Simulation summary

formula & space group & case & theory & E$_f$ [eV atom⁻¹] & expt. \\
\hline
TbNiBC & P4/nmm & - & r²SCAN & -0.61 & - \\
Cs$_3$IrF$_6$ & P$\bar{1}$ & - & r²SCAN & -2.51 & - \\
half-Heusler MgNiBi & F-43m & - & r²SCAN & -0.21 & - \\
CsZr$_2$Ga$_2$Te$_2$ & I4/mmm & - & r2SCAN+rVV10 & -0.86 & - \\
LiOH & R3m & - & r²SCAN & -1.59 & LiOH (tetragonal, P4/nmm): formation enthalpy -487.2 kJ/mol (298 K) \\
tetra-auricupride (CuAu) & - & non-spin-polarized & r²SCAN & -0.06 & CuAu (P4/mmm): formation enthalpy -18 kJ/mol (at 320 K, by liquid tin solution calorimetry) \\
CuAlTe2 & P-42m & - & r2SCAN+D4 & -0.36 & - \\
L21 Ni$_2$TaAl & - & - & r²SCAN & -0.47 & - \\
LiYTe$_2$ & I4$_1$/amd & - & r2SCAN+rVV10 & -1.51 & - \\
NaH & Fm-3m & - & r²SCAN & -0.30 & formation enthalpy -13.6 kcal/mol (298 K) \\
RhIr$_2$Te$_6$ & P$\bar{1}$ & - & r²SCAN & -0.35 & - \\
chalcopyrite LiGaTe$_2$ & - & - & r2SCAN+rVV10 & -0.72 & - \\